Simulation summary

DFT-LDA predicts that Mg2ZnAs2 [P3m1, No. 156] (-2.25% (0001) biaxial strain) has a mean atomic volume of 19 Å³/atom.

DFT (PBEsol) predicts that Na2MgZnB2N4 [C222] has a mean atomic volume of 14 Å³/atom.

r2SCAN meta-GGA predicts that WCuIrRh [I-4m2] has a density of states N(E) averaged over approximately EF ± 0.2 eV of 0.401 states/eV per atom and a Fermi velocity averaged over the Fermi surface of 6.124 10⁵ m/s.

GLLB-SC predicts that zinc-blende ZnS (under uniaxial strain of +3% in the [110] direction) has a theoretical band gap Eg of 3.5 eV. Experimentally, unstrained ZnS (cubic, F-43m) has a band gap of 3.8 eV (single crystal).

MGGAC gives AgAuCuSbS4 [P222] (remark: doubtful) an average electron effective mass of 0.82 m_0.

MACE-MPA-0 (machine-learned potential) predicts that tetragonal SrTiO3 [I4/mcm] has a mean atomic volume of 12 Å³/atom. Experiment gives SrTiO3 (I4/mcm) a volume of 11.84 Å³/atom (diffraction).

r2SCAN meta-GGA predicts that epsilon-TiO (+4.5% (0001) biaxial strain) has a unit-cell edge length a of 5.202 Å, a c of 2.796 Å, a ρ of 4.856 g/cm^3, an average nearest-neighbor distance ⟨dNN⟩ of 2.060 Å, a shortest Ti–neighbor distance in the first coordination shell of 2.024 Å and a maximum first-shell bond length around titanium of 2.131 Å. As measured, unstrained TiO (P-62m) has a = 4.994, c = 2.877 Å (single crystal, X-ray diffraction). As measured, unstrained TiO (cubic, Fm-3m) has a density of 4.93 g/cm³.

GFN1-xTB (tight binding) predicts that ordered Ge0.5Si3.5C [R3m, No. 160] (P = 4 GPa) has a mean atomic volume of 17 Å³/atom.

r2SCAN meta-GGA gives ordered Mg0.4Zn0.6S0.4Te0.6 [Imm2, No. 44] a hole eff. mass (directional harmonic avg.) of 0.468 m_0 and a highest zone-center phonon frequency of the computed cell of 344.7 cm⁻¹.

HSE06 hybrid DFT predicts that Mg3Hf2ZrPd6 [Immm] has a density of states N(E) averaged over approximately EF ± 0.4 eV of 0.488 states/eV per atom.

rev-vdW-DF2 predicts that Cu3Au-type Pt3Sn (-1% (001) biaxial strain) has a density of states N(E) averaged over approximately EF ± 0.2 eV of 0.320 states/eV per atom, a Fermi velocity averaged over the Fermi surface of 3.045 10⁵ m/s, an elastic strain energy of 2.426 meV per atom and an average in-plane stress (σxx + σyy)/2 (tensile > 0) of -2.366 GPa.

PET-OMAD-S (machine-learned potential) gives W2RuAl [Cmmm] (remark: without LO-TO splitting) a highest-frequency Γ mode without LO–TO splitting of 350 cm⁻¹.